Zr3NiCu2Al3 intermetallic [No. 157], Ag atom occupying a Cu lattice site (Ag_Cu), 1 out of 6 by hybrid DFT (HSE06) => energy of substitution 0.7 eV
titanium copper germanide TiCu2Ge [No. 123], Si atom occupying a Ge lattice site (Si_Ge), dopant: Si, 12.5% by DFT (r2SCAN) => unit-cell parameter a 3.683 Å, cell length c 3.989 Å, mean dopant–neighbour distance over the 12 closest atoms 2.650 Å, volumetric strain based on volume per atom -0.535 %
YScTaNbO8 [No. 3] by DFT-PBEsol => mean atomic volume 12 Å³ per atom
Zr3Fe2Si3 [Cmcm], Ge substituting for Si (next to 2 Fe and 7 Zr), 1 in 18 by PET-MAD-S 1.6 (machine-learned potential) => energy of substitution 0.2 eV
tetradymite-type Sb2SeTe2, Ge atom occupying a Se lattice site (Ge_Se), 1 out of 7 by HSE06+D3(BJ) (remark: doubtful: the step to a band edge, which was taken from another method's bands, may not hold here) => calculated maximum gap around the Fermi energy 0.237 eV; vs measured: undoped Sb2SeTe2 (R-3m): band gap = 0.34 eV (296 K, optical transmission)
Pd3Te2 [Ibam], (010) surface, 10.9 Å film by DFT (r2SCAN) => mean distance to the closest neighbouring atom 2.652 Å, distance between the top and bottom atomic planes of the slab 8.760 Å, smallest interatomic separation 2.582 Å
ZrCuGa [F-43m], Sc substituting for Zr, 1 in 8 by hybrid DFT (HSE06) => electronic DOS in a window of about ±0.4 eV centered on the Fermi energy 0.388 states/eV per atom
Ba4ZnIn2 [I4/mmm], Ga substituting for In, 1 in 8 by optB88-vdW => electronic DOS in a window of about ±0.4 eV centered on the Fermi energy 0.918 states/eV per atom
Sr4Pd3Au5Sn2Ge6 [No. 42] by r2SCAN+SOC => electronic DOS in a window of about ±0.4 eV centered on the Fermi energy 0.434 states/eV per atom
ScVO4 [C2/c], In substituting for V, 1 in 4 by hybrid DFT (HSE06) (remark: doubtful: two programs disagree under PBEsol) => energy of substitution 7.5 eV
WTi3O8 [Immm], neutral O vacancy (site 1 of 3), 36-atom cell by DFT (r2SCAN) => electronic DOS in a window of about ±0.4 eV centered on the Fermi energy 0.380 states/eV per atom, DOS spin polarization near EF 53.17 %, net μ_spin per cell 5.973 μB, max. atomic spin moment ms 0.777 μB
niobium tungsten palladium silicide NbWPd2Si2 [No. 11] by DFT-PBEsol => lowest optical-branch frequency at the BZ center (negative for an imaginary mode) 86.08 1/cm